Ag2PdSnF8 (P-1), (110) surface, 11.2 Å film | HSEsol | theoretical lowest direct bandgap 2.813 eV
LiInSi2O6 clinopyroxene (001) surface, 10.1 Å thick film | mBEEF | theoretical lowest direct bandgap 2.279 eV
hexagonal ordered Li3As0.5Sb0.5 (11-20) surface (P-6m2), 4.5 Å thick film | HSE06 | theoretical lowest direct bandgap 1.472 eV
monoclinic Ba2ThCu2Se5 (C2/m) | HSEsol | theoretical lowest direct bandgap 1.619 eV
monoclinic LiH2N (C2/c), free-standing 2D crystal, 2-layer | rVV10 | theoretical lowest direct bandgap 2.587 eV
trigonal NaLi2LaP2 (11-20) surface (P-3m1), 8.6 Å thick film | HSE06 | theoretical lowest direct bandgap 1.770 eV
tetragonal Al4PAs2Sb (100) surface (I-42m), 14.4 Å thick film | HSE06 | theoretical lowest direct bandgap 0.970 eV
orthorhombic SnS (Cmc2_1), free-standing 2D crystal, 1L | HSE06 | theoretical lowest direct bandgap 2.340 eV; vs expt.: bulk SnS (alpha-SnS, orthorhombic Pnma): smallest direct gap 1.3 eV (single crystal, 300 K, spectroscopic ellipsometry)
YScN2 (I41/amd), (001) surface, 13.9 Å film | HISS | theoretical lowest direct bandgap 1.600 eV
Rb2Cd2SSe2 (C2/m), (110) surface, 8.1 Å film | HSE06 | theoretical lowest direct bandgap 2.712 eV
GeSe (R-3m), sheet, 3 layers | HSE06 | theoretical lowest direct bandgap 1.120 eV | orientationally averaged effective hole mass (harmonic average) 0.276 m_e; vs expt.: GeSe (Pnma): smallest direct gap 1.52 eV (nanostructure, 4 layers, diffuse reflectance)
orthorhombic GaO (010) surface (Immm), 9.9 Å thick film | HISS | theoretical lowest direct bandgap 3.829 eV
monoclinic Ge5Si (001) surface (P2_1/m), hydrogen-terminated film, 9.7 Å thick | HSE06 | theoretical lowest direct bandgap 1.295 eV | surface energy referenced to the bulk and molecular H2 0.166 J m⁻²
rhombohedral In2Al3P4Sb (11-20) surface (R3m), 8.2 Å thick film | sX-LDA | theoretical lowest direct bandgap 1.629 eV
Mg5CdS6, (010) thin film, film thickness ~11 Å, {110}-oriented with respect to the parent cubic axes, Se in place of the outermost S | SG4 | theoretical lowest direct bandgap 0.964 eV
monoclinic AgH3NBr (P2_1/m) | HISS | theoretical lowest direct bandgap 4.465 eV
monoclinic Sr4BiBr5 (010) surface (C2/m), 9.2 Å thick film | PBEsol | theoretical lowest direct bandgap 0.894 eV
monoclinic HfPt4S4Se6 (C2/m) | HSE06+D3(BJ) | theoretical lowest direct bandgap 1.189 eV
orthorhombic B2NP (110) surface (Pmc2_1), 7.5 Å thick film | HSE12 | theoretical lowest direct bandgap 2.664 eV
monoclinic Na5H4F (100) surface (C2/m), 9.7 Å thick film | HSE06 | theoretical lowest direct bandgap 3.382 eV
Ca2AsI (R-3m), (11-20) surface, 10.8 Å film | PBEsol | theoretical lowest direct bandgap 1.226 eV
monoclinic CuCdGaS3 (Cm) | OFR2 | theoretical lowest direct bandgap 0.253 eV
orthorhombic MgCd2O3 (100) surface (Cmc2_1), 10.5 Å thick film | r²SCAN | theoretical lowest direct bandgap 1.541 eV
Ga3AlAs4 (P3m1), (11-20) surface, 8.0 Å film | PBE0@PBE | theoretical lowest direct bandgap 2.999 eV; vs expt.: Ga0.75Al0.25As (alloy, F-43m): band gap 1.81 eV (film, 300 K, direct, reflectivity)
fergusonite LuNbO4 (C2/c) | HSE06 | theoretical lowest direct bandgap 5.420 eV
tetragonal K3InBr4 (100) surface (I4/mmm), 13.1 Å thick film | HSE06 | theoretical lowest direct bandgap 3.628 eV
orthorhombic BaS3 (100) surface (Aea2), 10.3 Å thick film | PBEsol+D3 | theoretical lowest direct bandgap 0.977 eV; vs expt.: BaS3 (P-421m): optical gap 2.6 eV (give or take 0.1, at room temperature, from a Tauc plot of transmittance, on a polycrystalline film)
rhombohedral RaSnF6 (R-3) | HSE06 | theoretical lowest direct bandgap 7.547 eV
Ge9C, (010) film, about 8 Å thick, with Sn for the outermost Ge | r²SCAN (remark: doubtful: this method may have relaxed the cell to another structure than the given one) | theoretical lowest direct bandgap 0.297 eV
monoclinic WMoSSe3 (P2_1/m), free-standing 2D crystal, 2-layer | HISS | theoretical lowest direct bandgap 2.153 eV | orientationally averaged effective hole mass (harmonic average) 1.113 m_e
antiferroelectric NaCN | HISS | theoretical lowest direct bandgap 8.003 eV
hexagonal Sc2CS (11-20) surface (P6_3/mmc), 8.5 Å thick film | HSE06 | theoretical lowest direct bandgap 1.009 eV